Calculated properties

Compound  Symmetry  Case  Functional  Remark  Result  experiment
rock-salt NbC  Fm-3m  -  BLYP  -  net magnetization 0.00 μB/atom  -
crednerite CuMnO2  -  -  vdW-DF2  -  bulk modulus B0 93 GPa  bulk modulus = 116 GPa (monoclinic distorted delafossite, powder, synchrotron XRD in diamond anvil cell)
LaRhO3  Pnma  -  HSE06+D3  -  computed smallest direct band-gap energy Eg,dir 2.20 eV  band gap = 1.35 eV
ErBiW2O9  Pnma  -  vdW-DF-cx  -  E_form -2.41 eV atom⁻¹  -
B2 thallium bromide  -  -  vdW-DF-cx  -  TO(Γ) frequency 46.3 cm⁻¹  zone-centre TO phonon = 43 cm⁻¹ (infrared reflectivity oscillator fit)
Li2CdGeS4  Pmn21  on the r2SCAN structure  QSGW with the vertex  -  computed band-gap energy 4.28 eV  band gap = 3.15 eV
double perovskite lanthanum magnesium titanate  -  -  DFT-PBEsol  -  static dielectric constant κ 32.5  static permittivity = 29 (ceramic, microwave frequency)
Li2In2GeSe6  Cc  using the r2SCAN-rVV10 relaxed structure  G0W0 and the Wannier-Mott model, for the lowest exciton, which may be dark or indirect  with the binding by the Wannier–Mott model  computed optical bandgap 2.62 eV  band gap = 2.3 eV (powder)
α-Sm  R-3m  -  DFT-r2SCAN  in its own antiferromagnetic order; 4f moments left out  net magnetization 0.00 μB/atom  -
cobalt triantimonide skutterudite  -  -  DFT-HSE06  -  computed band-gap energy 0.69 eV  band gap = 0.04 eV (skutterudite, single crystal, Shubnikov-de Haas)
zinc-blende AlP  F-43m  -  HSEsol  -  a-axis length 5.454 Å  a = 5.451 Å (sphalerite, 298 K)
Sc5Pb3  P63/mcm  -  r2SCAN+rVV10, corrected for spin-orbit coupling  -  E_form -0.63 eV atom⁻¹  formation enthalpy = -490 kJ/mol (give or take 0.03, by direct synthesis calorimetry)
geikielite (magnesium titanate)  R-3  -  r2SCAN+D3  -  mean atomic volume 10.1 Å³ per atom  volume = 10.26 Å³/atom (diffraction)
Fe2Mo3O8  P6_3mc  -  B3LYP  in its own antiferromagnetic order  net magnetization 0.00 μB/atom  -
body-centered cubic barium  -  -  r2SCAN0  -  mean atomic volume 67.9 Å³ per atom  volume = 63.44 Å³/atom (300 K, diffraction)
trigonal magnesium bismuthide  -  -  DFT-r2SCAN  -  cohesive energy 2.26 eV atom⁻¹  -
CeCo3B2  P6/mmm  -  BLYP  -  E_form -0.41 eV atom⁻¹  -
cubic perovskite rubidium cobalt fluoride  -  -  revTPSS  in its own antiferromagnetic order  net magnetization 0.00 μB/atom  -
α-bismuth triborate  C2  -  r2SCAN0  -  electronic contribution to the dielectric constant 3.09  electronic permittivity = 2.9 (monoclinic, single crystal, along b, 300 K, polarized IR reflectivity)
HfRh  Pm-3m  -  HSE06+D3  -  E_form -1.00 eV atom⁻¹  formation enthalpy = -191.6 kJ/mol (experimental value quoted from Topor and Kleppa)
T′-neodymium cuprate  -  -  r2SCAN+U, with Nd³⁺ and U = 5 eV  -  computed band-gap energy 0.79 eV  -
NaCl-type silver fluoride  -  -  SCAN  -  a-axis length 4.905 Å  a = 4.93 Å (NaCl type)
Cs3Sb2I9  P-3m1  -  DFT-HSE06  -  mean atomic volume 48.2 Å³ per atom  volume = 46.04 Å³/atom (diffraction)
cubic sodium molybdate  -  -  BLYP  -  electronic contribution to the dielectric constant 2.82  -
lanthanum hafnate pyrochlore  -  -  RPBE  without LO-TO splitting  highest-frequency Γ mode without LO–TO splitting 713 cm⁻¹  highest zone-centre phonon = 755 cm⁻¹ (pyrochlore, powder, highest Raman-active mode, F2g, Raman spectroscopy)
BSb  F-43m  on the r2SCAN structure  LAK  -  computed band-gap energy 1.17 eV  -
tetragonal barium titanate  P4mm  -  MS2  -  mean atomic volume 12.8 Å³ per atom  volume = 12.81 Å³/atom (298 K, diffraction)
defect chalcopyrite mercury gallium selenide  -  using the r2SCAN-rVV10 relaxed structure  r2SCAN with spin-orbit coupling  -  computed band-gap energy 1.32 eV  band gap = 1.95 eV
spinel cadmium indate  Fd-3m  -  DFT-PBE  -  E_form -1.43 eV atom⁻¹  -
NbN  Fm-3m  -  RPBE  -  bulk modulus B0 295 GPa  bulk modulus = 348 GPa
strontianite (strontium carbonate)  Pnma  -  DFT-HSE06  -  a-axis length 6.088 Å; b 5.113 Å; lattice parameter c 8.424 Å  a = 6.023 Å (powder X-ray diffraction, on the paper's own axes)
CaC2-type barium peroxide  -  -  DFT-r2SCAN  of the electrons alone, at long wavelengths  index of refraction (n) 1.83; birefringence 0.0692  refractive index = 1.775 (at 589 nm, middle principal value)